Simulation summary

Calculations on Al6Sn4TiHf in I-42m with hybrid DFT (HSE06) yield a calculated E_gap of 0.0 eV. Calculations on Sc4Hf2TlIn in P4/mmm (+1.5% biaxial strain in the (001) plane) with PET-OMAD-S (machine-learned potential) yield a cell volume per atom of 22 Å3/atom. Calculations on RuTa in P4/mmm (+1% biaxial strain in the (100) plane, other dimensions held) with hybrid DFT (HSE06) yield a calculated E_gap of 0.0 eV. Calculations on Bi2LaO4I in P4/mmm with DFT (r2SCAN) yield a cell volume per atom of 20 Å3/atom. As measured, it has a volume of 19.32 Å³/atom (diffraction). Calculations on Mo2SSeTe2 in P3m1 with r²SCAN+rVV10 yield an E_form of -0.6 eV/atom. Calculations on Ag2TlCsBr4 in I222 with DFT (PBEsol) yield a transverse wave speed c_T in a polycrystalline solid of 0.786 km/s and a Debye temperature Θ_D from the average sound velocity of 81.32 K. Calculations on Lu2Ba2O5 in C2/m with SCAN (remark: doubtful) yield a directionally averaged hole effective mass (harmonic mean) of 1.568 m₀. Calculations on CoIr3 in I4/mmm (-2% uniaxial strain along [001]) with OFR2 yield a magnetization M of 0.4 μB per atom. Calculations on orthorhombic CHN with HSE03 yield a calculated E_gap of 7.8 eV. Calculations on SrMgYTaO6 in F-43m with vdW-DF-cx yield a cell volume per atom of 12 Å3/atom. With vdW-DF-C09, we obtain for NaBaHgBi in F-43m an electron effective mass m* of 0.33 m₀. With PBEsol+SOC, we obtain for SnAu2MgSe4 in I-4 an E_form of -0.3 eV/atom. With OFR2, we obtain for Mo2Re4NbTa in P-4m2 a calculated E_gap of 0.0 eV. Calculations on AgScBaSe3 in P21/m (-1.6% biaxial strain in the (001) plane) with SCAN0 yield a calculated E_g^dir of 2.470 eV. With DFT (r2SCAN), we obtain for Fe7Ni in Pmmm a cell parameter a of 2.850 Å, a b of 4.047 Å, a unit-cell parameter c of 8.070 Å, a mass per unit volume of 8.021 g/cm3, an average nearest-neighbor distance ⟨d_NN⟩ of 2.468 Å and a minimum first-shell distance around Ni of 2.471 Å. With DFT (r2SCAN), we obtain for CdAu2SiS3Se in Cm a directionally averaged hole effective mass (harmonic mean) of 0.433 m₀ and a median energy of optical transitions of 5.057 eV.